DFT results

According to PBEsol, AgAl2LiSe4 (I-42m) has a lowest optical-branch frequency at the BZ center (negative for an imaginary mode) of 54.39 1/cm, a mean electronic dielectric constant ε∞ of 6.074 and a static refractive index n(0) averaged over directions of 2.464.
At the PBEsol level, stannite-type Cu2HgSe4Sn (-1% (001) biaxial strain) shows a power reflection coefficient at 589 nm of 32.16 %, an index of refraction at 589 nm of 3.000, an extinction coefficient at 589 nm of 1.300, an index of refraction at 193 nm of 1.821 and an extinction coefficient at 193 nm of 1.962.
According to HSE12, AuCuFe2O4 (P-6m2) (+2.4% (0001) biaxial strain) has a calculated band gap of 1.6 eV.
At the HSE06 level, Mo2Nb3W3 (Cmm2) shows a cell volume per atom of 16 A^3/atom.
According to r2SCAN+D3(BJ), C12H12N2Te2 (P-1) (+2.4% uniaxial strain along [001], other dimensions held) has a calculated band gap of 1.6 eV.
At the HSE06 level, Cd5Hg2STe6 (Cm) (+2.4% biaxial strain in the (001) plane) shows a distance from Te to its farthest first-shell neighbor of 2.913 angstrom and a lattice strain perpendicular to the (001) planes of -2.743 %.
According to r2SCAN+rVV10, SSe2Te3Ti3 (P3m1) has an enthalpy of formation of -1.1 eV atom⁻¹.
Experiment gives MgGeN2 (Pna21) a band gap of 4.28 eV (film, optical transmittance). At the WC level, MgGeN2 (magnesium germanium nitride) (R-3m) shows a calculated band gap of 2.5 eV.